Simulation summary

Task: estimate the MACE-MPA-0 (machine-learned potential) result for Ru2IrNi2Al5 in P4mm (+1.5% biaxial strain in the (001) plane).
Answer: V/N 13 A^3/atom

Q: What does rev-vdW-DF2 give for Si6C5Ge in P3m1 (at 1.5 GPa)?
A: The V/N is 12 A^3/atom.

Q: What does PBE+U give for BaCoCrF7 in C2/c?
A: The V/N is 14 A^3/atom.

Q: What does rigid-ion Morse (force field) give for MgCo3O4 in Pm?
A: The V/N is 12 A^3/atom.

Task: estimate the MACE-MPA-0 (machine-learned potential) result for Li2TaNbO6 in Fm-3m (at 2.5 GPa).
Answer: V/N 12 A^3/atom

Q: What does GGA-PBEsol give for In2GaSb3 in P3m1?
A: The V/N is 33 A^3/atom.

Q: What does GGA-PBEsol give for A-type lutetium oxide (-0.75% biaxial strain in the (0001) plane)?
A: The V/N is 12 A^3/atom.
Measurements on unstrained Lu2O3 (I213) find a volume of 13.94 Å³/atom (diffraction).

Q: What does PET-OMat-S+D3(BJ) (machine-learned potential) give for Y2ScInN4 in I-4m2?
A: The V/N is 13 A^3/atom.

Task: estimate the PET-OMAD-S (machine-learned potential) result for ZrVC2 in R-3m (-1.2% uniaxial strain along [11-20]).
Answer: V/N 11 A^3/atom

Q: What does vdW-DF-cx give for HfN in F-43m?
A: The V/N is 14 A^3/atom.
Experimentally, HfN (Fm-3m) has a volume of 11.53 Å³/atom (diffraction).

Q: What does PET-MAD-S 1.6 (machine-learned potential) give for Na2PtC2 in P-3m1?
A: The V/N is 18 A^3/atom.

Task: estimate the MACE-MPA-0 (machine-learned potential) result for RbBr in Pm-3m.
Answer: V/N 37 A^3/atom
Experiment gives RbBr (Fm-3m) a volume of 40.65 Å³/atom (diffraction).

Task: estimate the MS2 result for alpha-alumina.
Answer: V/N 8 A^3/atom
In the lab, it shows a volume of 8.47 Å³/atom (300 K, diffraction).

Q: What does r²SCAN+D3(BJ) give for WZrS2Te2 in P-6m2?
A: The V/N is 24 A^3/atom.

Q: What does GGA-PBEsol give for Ge7Si5 in Cm?
A: The V/N is 22 A^3/atom.

Q: What does r²SCAN give for InGa2P3 in I-4m2 (-1.2% uniaxial strain along [100])?
A: The V/N is 22 A^3/atom.